Simulation summary

yttrium monoaluminate [R$\bar{3}$c], Cd atom occupying an Al lattice site, 25% Cd doping by GGA-PBEsol -> lattice constant a 5.371 Å, lattice parameter c 13.51 Å, mean dopant–neighbour distance over the 6 closest atoms 2.199 Å, atomic volume change ΔΩ/Ω$_{0}$ 11.96 %
NbWSe4 [P-6m2], Bi substituting for W, 1 in 4 by PBE+D3(BJ) -> lattice constant a 3.456 Å, lattice parameter c 12.47 Å, mean dopant–neighbour distance over the 6 closest atoms 2.783 Å, atomic volume change ΔΩ/Ω$_{0}$ 4.903 %
germanium(II) sulfide [R3m], Sb atom occupying a S lattice site, 6.25% Sb-doped, under -3% (0001) epitaxial strain by GGA-PBE -> lattice constant a 3.684 Å, mean dopant–neighbour distance over the 3 closest atoms 2.731 Å, atomic volume change ΔΩ/Ω$_{0}$ 7.171 %
KFe$_{2}$S$_{3}$ [Cmcm] by GGA-PBEsol (remark: doubtful) -> lattice constant a 8.521 Å, unit-cell parameter b 10.70 Å, lattice parameter c 5.086 Å, D$_{calc}$ 3.538 g/cc, avg. NN distance r$_{NN}$ 2.291 Å, minimum distance between any two atoms 2.097 Å; vs measured: a = 9.049, b = 11.019, c = 5.431 Å (diffraction, on the paper's own axes), density 3.029 g/cm³ (rasvumite, calculated from cell, X-ray)
Ta$_{5}$NbN$_{3}$ [Cm], P atom occupying a N lattice site (site 2 of 2), substituted fraction x = 1/9 by r²SCAN -> lattice constant a 5.351 Å, unit-cell parameter b 9.311 Å, lattice parameter c 4.988 Å, mean dopant–neighbour distance over the 6 closest atoms 2.319 Å, atomic volume change ΔΩ/Ω$_{0}$ 3.717 %
AlB2-type hafnium diboride [P6/mmm], with +1.6% equibiaxial strain applied parallel to (0001) by GGA-PBEsol -> lattice constant a 3.176 Å, lattice parameter c 3.422 Å; vs measured: unstrained HfB2 (hexagonal, P6/mmm): a = 3.141 Å
InAl$_{3}$N$_{4}$ [Pm], Sn atom occupying an In lattice site, substituted fraction x = 1/4 by GGA-PBE -> lattice constant a 5.259 Å, unit-cell parameter b 3.223 Å, lattice parameter c 5.637 Å, mean dopant–neighbour distance over the 4 closest atoms 2.118 Å, atomic volume change ΔΩ/Ω$_{0}$ 0.677 %
B$_{2}$CTe [P3m1] by rev-vdW-DF2 -> lattice constant a 3.071 Å, lattice parameter c 6.236 Å, D$_{calc}$ 5.255 g/cc, avg. NN distance r$_{NN}$ 1.803 Å, average interlayer distance d 6.236 Å
Ca$_{3}$SiO [Imma], In atom occupying a Ca lattice site (10-fold site), 16.7% In doping by GGA-PBE -> lattice constant a 6.774 Å, unit-cell parameter b 9.282 Å, lattice parameter c 6.774 Å, mean dopant–neighbour distance over the 2 closest atoms 2.686 Å, atomic volume change ΔΩ/Ω$_{0}$ 0.753 %
MnCr2S4 [Fd-3m] by GGA-PBEsol -> lattice constant a 9.859 Å; vs measured: a = 10.11 Å (spinel)
Al$_{3}$SbAs$_{2}$ [Imm2], S atom occupying a Sb lattice site, substituted fraction x = 1/5 by GGA-PBEsol -> lattice constant a 4.090 Å, unit-cell parameter b 12.34 Å, lattice parameter c 5.768 Å, mean dopant–neighbour distance over the 4 closest atoms 2.468 Å, atomic volume change ΔΩ/Ω$_{0}$ -2.569 %
NiZnSn$_{2}$ [P$\bar{3}$m1], Ag atom occupying a Zn lattice site, 25% Ag-doped, under -2% (0001) epitaxial strain by GGA-PBE -> lattice constant a 4.156 Å, lattice parameter c 5.246 Å, mean dopant–neighbour distance over the 8 closest atoms 2.816 Å, atomic volume change ΔΩ/Ω$_{0}$ 2.053 %
IrPtSi$_{2}$ [P2$_{1}$/m] by GGA-PBEsol -> lattice constant a 5.420 Å, unit-cell parameter b 3.550 Å, lattice parameter c 6.035 Å
PdCd$_{3}$ [Pm$\bar{3}$m] by GGA-PBEsol -> lattice constant a 4.166 Å, D$_{calc}$ 10.19 g/cc, avg. NN distance r$_{NN}$ 2.946 Å, minimum distance between any two atoms 2.946 Å
hexagonal molybdenum monophosphide by GGA-PBE -> lattice constant a 3.242 Å, lattice parameter c 3.193 Å, D$_{calc}$ 7.250 g/cc, avg. NN distance r$_{NN}$ 2.460 Å, minimum distance between any two atoms 2.460 Å; vs measured: a = 3.23, c = 3.2 Å (WC type), density 7.34 g/cm³ (hexagonal, 298 K)
zinc-blende AlP [F-43m] by GGA-PBE -> lattice constant a 5.506 Å, D$_{calc}$ 2.307 g/cc, avg. NN distance r$_{NN}$ 2.384 Å, average bond length from P to its 4 closest atoms 2.384 Å; vs measured: a = 5.463 Å, density 2.4 g/cm³ (cubic, 300 K)
W$_{2}$MoN$_{3}$ [Cm], vanadium atom occupying a Mo lattice site, substituted fraction x = 1/6 by r²SCAN -> lattice constant a 7.548 Å, unit-cell parameter b 2.856 Å, lattice parameter c 5.713 Å, mean dopant–neighbour distance over the 6 closest atoms 2.156 Å, atomic volume change ΔΩ/Ω$_{0}$ -0.830 %
YSc$_{2}$AlN$_{4}$ [R3m] by DFT-LDA -> lattice constant a 3.149 Å, lattice parameter c 30.61 Å, D$_{calc}$ 4.964 g/cc, avg. NN distance r$_{NN}$ 2.196 Å, minimum distance between any two atoms 2.121 Å
Li$_{2}$HfWO$_{6}$ [R3], Pt atom occupying a Li lattice site (3-fold site), substituted fraction x = 1/8 by GGA-PBE -> lattice constant a 5.269 Å, lattice parameter c 13.91 Å, mean dopant–neighbour distance over the 3 closest atoms 2.176 Å, atomic volume change ΔΩ/Ω$_{0}$ 2.178 %
Sr$_{2}$Pd$_{2}$In [P$\bar{1}$], Sn atom occupying an In lattice site, substituted fraction x = 1/6 by r²SCAN -> lattice constant a 6.042 Å, unit-cell parameter b 6.042 Å, lattice parameter c 8.359 Å, mean dopant–neighbour distance over the 4 closest atoms 2.753 Å, atomic volume change ΔΩ/Ω$_{0}$ -0.050 %
WSSe [P$\bar{3}$m1] by r²SCAN+D3(BJ) -> lattice constant a 3.233 Å, lattice parameter c 12.75 Å
potassium yttrium tetrafluoride [R$\bar{3}$m] by GGA-PBE -> lattice constant a 4.027 Å, lattice parameter c 21.13 Å
CuVSSe [Pmm2] by GGA-PBEsol -> lattice constant a 3.856 Å, unit-cell parameter b 3.862 Å, lattice parameter c 5.249 Å
SnGe$_{6}$Si$_{3}$ [Cm], B atom occupying a Si lattice site (site 1 of 3), substituted fraction x = 1/9 by GGA-PBEsol -> lattice constant a 13.24 Å, unit-cell parameter b 3.934 Å, lattice parameter c 9.769 Å, mean dopant–neighbour distance over the 4 closest atoms 2.098 Å, atomic volume change ΔΩ/Ω$_{0}$ -3.125 %